DFT results

DFT-HSE06 gives zinc-blende germanium carbide (space group F-43m) (remark: doubtful: the pseudopotential, basis or grid may have caused an error) a calculated min. direct gap of 5.234 eV.
HSE06@PBE predicts that SnSi5C6 (space group P3m1) has a calculated min. direct gap of 3.427 eV.
PBE+D3(BJ) predicts that MgHgI4 (space group P-4m2) (-0.75% biaxial strain in the (001) plane) has a calculated min. direct gap of 1.766 eV.
DFT (LDA) gives TaNbN2 (space group C2) (-3.6% [100] uniaxial strain, lateral dimensions fixed) a calculated min. direct gap of 0.257 eV.
DFT-PBE predicts that Pb2HfZrO6 (space group P4/mmm) has a calculated min. direct gap of 2.393 eV.
HSE06+D3(BJ) predicts that AlB7N8 (space group P-6m2) has a calculated min. direct gap of 4.057 eV.
HSEsol gives InGaN2 (space group P3m1) a calculated min. direct gap of 1.240 eV. In the lab, In0.5Ga0.5N (alloy, wurtzite, P63mc) shows a band gap of 1.75 eV (film, 295 K, optical absorption).
HSE06@PBE predicts that stannous fluoride (space group P41212) (starting from the P212121 structure) has a calculated min. direct gap of 4.891 eV.
DFT-PBE predicts that wurtzite copper(I) chloride has a calculated min. direct gap of 0.633 eV. Measurements on CuCl (zincblende, F-43m) find a band gap of 3.43 eV (4.2 K, direct).
DFT (LDA) gives BaSnHf2O6 (space group P4/mmm) (at p = 2 GPa) a calculated min. direct gap of 3.171 eV.
PBE+D3(BJ) predicts that B4 zinc oxide has a calculated min. direct gap of 0.753 eV. In the lab, it shows a band gap of 3.35 eV (hexagonal).
DFT-PBEsol predicts that SiSn (space group P63mc) (remark: doubtful: the gap is so narrow that the bands may be crossed or inverted) has a calculated min. direct gap of 0.113 eV.
HSE06@PBE gives ε-gallium telluride a calculated min. direct gap of 1.062 eV. Experiment gives GaTe (P63/mmc) a smallest direct gap of 1.45 eV (film, optical transmission).
DFT-HSE06 predicts that Cu2InAlO4 (space group P2/m) (under biaxial strain of -1.6% in the (001) plane) has a calculated min. direct gap of 2.525 eV.
r2SCANh gives AgScF4 (space group P4/mmm) a calculated min. direct gap of 4.086 eV.
DFT-r2SCAN predicts that TaSbO5 (space group I4mm) has a calculated min. direct gap of 2.355 eV.